First-principles data

Sn₁₁PbCd₆Mg₆P₂₄ (C2, monoclinic) | HSEsol | density: 4.31 g/cm³
MnTa₂P₆O₂₁ (P2₁/c, monoclinic) | r2SCAN+U | theoretical band gap: 1.92 eV
GdScN2 (R-3m) | r2SCAN | volume: 13.3 Å³/atom
AlInCl₄ (P2₁/c, monoclinic) | DD-r2SCANH with spin-orbit coupling | theoretical band gap: 6.34 eV
(100) A15 PtNb₃ surface | r2SCAN | surface energy: 2.51 J/m2
ZrTh₇N₈H₈ (F-43m, cubic) | HSE06 | theoretical band gap with spin-orbit coupling: 2.65 eV
CaYGaGeO6 (I41/a), interstitial H | the study of a defect in HSE06 (on r2SCAN+rVV10's structures) | defect's acceptor level by HSE06, above the valence-band top: 4.44 eV | defect's deepest level by HSE06, from the nearer band edge: 0.72 eV | interstitial hydrogen's donor level below the conduction-band bottom, by HSE06: 0.72 eV
Sc₈Rb₃S₁₂ (C2/m, monoclinic) | r2SCAN | bulk modulus: 65 GPa
Co24Zn7GaN6 (R-3m) | r2SCAN | density: 8.40 g/cm³ | energy above competing phases: 70 meV/atom | cohesive energy: 4.09 eV/atom | states at Fermi level: 0.35 per eV per atom
Pd₁₆Hf₅ScSi₇ (Pmm2, orthorhombic) | r2SCAN | bulk modulus: 190 GPa
MnHf3Se7 (Pnma) | HSE06 | theoretical band gap: 1.18 eV
ThB₄O₈ (Pnma, orthorhombic) | HSE06 | net moment: 0.00 μB/atom
Ir2N (P63/mmc) | r2SCAN+rVV10 | energy of formation: 0.96 eV/atom
MoW₂Sc (P4/nmm, tetragonal) | r2SCAN | bulk modulus: 153 GPa
AlMgCaPN₄ (P3₁, trigonal) | r2SCAN | volume: 11.4 Å³/atom
ZnMgGeSeBrCl₃ (Pm, monoclinic), S atom occupying a Cl lattice site (S(Cl)) | the study of a defect (r2SCAN+rVV10, against HSE06's band edges, with one trapped carrier's self-interaction removed) | defect's formation energy in mid-gap, under the growth that favours it: 0.70 eV
Zn12As7Te2 (Cm) | r2SCAN | density: 5.65 g/cm³ | energy above competing phases: 29 meV/atom | cohesive energy: 2.27 eV/atom | states at Fermi level: 0.17 per eV per atom
(31-2) ZnMg₄O₅ surface (C2/m, monoclinic) | r2SCAN | surface energy: 1.03 J/m2
Hg₃Cd₄O₇HCl (C2/m, monoclinic) | r2SCAN+rVV10 | energy of formation: -0.98 eV/atom
Al₇Y₂NaC₇ (P-3m1, trigonal) | r2SCAN | volume: 12.8 Å³/atom
SnGeF₆ (P312, trigonal) | r2SCAN+rVV10 | net moment: 0.00 μB/atom
Al₄InN₅ (Cmc2₁, orthorhombic) | HSE06 | theoretical band gap: 4.17 eV; vs expt.: Al0.8In0.2N (alloy, P63mc): band gap = 4.44 eV (film, in the basal plane, 300 K, spectroscopic ellipsometry)
TbCaGe₃ (Pmmn, orthorhombic) | r2SCAN (remark: 4f moments left out) | net moment: 0.00 μB/atom
CuIr₃₁ (Pm-3m, cubic), without spin polarization | r2SCAN | theoretical band gap: 0.00 eV